{"formula": "Ba2Ti2O5 (barium titanium oxide)", "sg": "P4/mmm, no. 123", "case": "neutral titanium self-interstitial, 36-atom supercell, elemental reference states", "xc": "hybrid DFT (HSE06)", "remark": "doubtful: it includes the strain energy of another functional's geometry", "defect formation energy [eV]": 4.55}
{"formula": "Bi2Pd intermetallic", "sg": "Fm-3m, no. 225", "case": "(110) surface plane, film thickness 9.5 Å", "xc": "DFT (r2SCAN)", "calculated band gap [eV]": 0.00, "experiment": "bulk Bi2Pd (C2/m): band gap = 0 eV (a metal, no gap)"}
{"formula": "tetragonal Pt2Si", "case": "antimony-on-platinum substitution, 12.5% Sb-doped", "xc": "DFT (PBEsol)", "density of states within about 0.4 eV of the Fermi level [states/eV per atom]": 0.405}
{"formula": "Ti2AsPSe8", "sg": "C2/m, no. 12", "xc": "r2SCAN+D3(BJ)", "mean distance from As to its 6 nearest neighbours [Å]": 2.593, "mean distance from P to its 6 nearest neighbours [Å]": 2.495}
{"formula": "ordered Hf1.5Zr0.5N", "sg": "P-3m1, no. 164", "xc": "DFT (r2SCAN)", "density of states within about 0.4 eV of the Fermi level [states/eV per atom]": 0.600}
{"formula": "Ag3Cu2Al5 intermetallic", "sg": "Cm, no. 8", "xc": "MGGAC", "density of states within about 0.4 eV of the Fermi level [states/eV per atom]": 0.236}
{"formula": "Ir5ZnAl4", "sg": "P4/mmm", "case": "Ga substituting for Al (8-fold site), 1 in 16", "xc": "DFT (PBEsol)", "density of states within about 0.4 eV of the Fermi level [states/eV per atom]": 0.166}
{"formula": "YIrAl4Si2", "sg": "P4/mmm", "case": "Ge substituting for Al, 1 in 16", "xc": "r2SCAN+rVV10", "substitution energy [eV]": 1.03}
{"formula": "Sr2PbO4-type SnCd2O4", "case": "beryllium-on-tin substitution, 1/4 substitution", "xc": "r2SCAN0", "remark": "doubtful", "calculated widest gap near the Fermi level [eV]": 2.205}
{"formula": "LaYCu2O4", "sg": "P-3m1", "case": "(11-20) surface, 3.7 Å film", "xc": "vdW-DF3-opt2", "ionization potential [eV]": 4.67}
{"formula": "U3Pt3Sn4 intermetallic", "sg": "I-43d, no. 220", "xc": "TASK", "remark": "not the ground state", "density of states within about 0.4 eV of the Fermi level [states/eV per atom]": 1.414, "spin polarisation near the Fermi level [%]": 41.44, "largest spin moment on one atom [μB]": 2.369}
{"formula": "MgNi2Si2 (magnesium nickel silicide)", "sg": "I4/mmm, no. 139", "case": "(100) surface plane, film thickness 9.5 Å", "xc": "r2SCAN+rVV10", "surface energy [J/m²]": 1.68}
{"formula": "Mn5FeNi4 intermetallic", "sg": "P4/m, no. 83", "xc": "DFT (r2SCAN)", "volume [Å³ per atom]": 12.5}
{"formula": "Co7Pt", "sg": "Fm-3m", "xc": "WC", "density of states within about 0.4 eV of the Fermi level [states/eV per atom]": 1.177, "spin polarisation near the Fermi level [%]": -65.26, "largest spin moment on one atom [μB]": 1.825}
{"formula": "YZn4Ga2 intermetallic", "sg": "Cmmm, no. 65", "case": "(110) surface plane, film thickness 7.7 Å", "xc": "MGGAC", "work function [eV]": 4.49}
{"formula": "CuAuSn intermetallic", "sg": "I4/mmm, no. 139", "case": "(100) surface plane, film thickness 4.1 Å", "xc": "r2SCAN+SOC", "work function [eV]": 4.35}
{"formula": "Ca2Pd6Ga intermetallic", "sg": "C2/m, no. 12", "case": "copper-on-palladium substitution (11-fold site), 1/24 substitution", "xc": "DFT (r2SCAN)", "lattice constant a [Å]": 9.652, "lattice constant b [Å]": 5.660, "lattice constant c [Å]": 6.104, "mean distance from the doped site to its nearest neighbour [Å]": 2.506, "change in volume per atom [%]": -0.511}
{"formula": "Ca2AgCu3P4", "sg": "P-4m2", "case": "Sb substituting for P (site 3 of 3), 25% Sb", "xc": "TASK", "reflectance at 589 nm [%]": 23.08, "extinction coefficient at 589 nm": 1.238, "refractive index at 193 nm": 1.566, "extinction coefficient at 193 nm": 1.880}
{"formula": "Ba3Ir4Ge16 (barium iridium germanide)", "sg": "Fmmm, no. 69", "case": "neutral germanium-site vacancy (site 1 of 4), 46-atom supercell, elemental reference states", "xc": "DFT (PBEsol)", "defect formation energy [eV]": 0.81}
{"formula": "CoSi (cobalt silicide)", "sg": "P2_1/c, no. 14", "case": "(001) surface plane, film thickness 9.0 Å", "xc": "hybrid DFT (HSE06)", "work function [eV]": 4.49, "experiment": "CoSi (P213): work function = 4.87 eV (polycrystal)"}
{"formula": "La2Au4AgGe3", "sg": "P-4m2", "case": "neutral Ag-on-Au antisite (site 3 of 3), 30-atom cell", "xc": "DFT (r2SCAN)", "mean outward shift of the defect site's first shell of neighbours [Å]": -0.003, "largest shift of a host atom [Å]": 0.039}
{"formula": "KBaHgSb (potassium barium mercury antimonide)", "sg": "F-43m, no. 216", "xc": "hybrid DFT (HSE06)", "calculated widest gap near the Fermi level [eV]": 1.186, "calculated gap between filled and empty levels [eV]": 1.186}
{"formula": "Ti4Fe5Al intermetallic", "sg": "P4/mmm, no. 123", "case": "neutral iron-site vacancy (next to 6 Fe and 8 Ti), 40 atoms per supercell", "xc": "DFT (r2SCAN)", "remark": "doubtful: a label or description may not fit the structure that was computed", "mean outward shift of the defect site's first shell of neighbours [Å]": -0.008}
{"formula": "Ba2Ag6As5", "sg": "I4/mmm", "case": "(101) surface, 8.9 Å film", "xc": "SevenNet-l3i5 (machine-learned potential)", "surface energy [J/m²]": 0.46}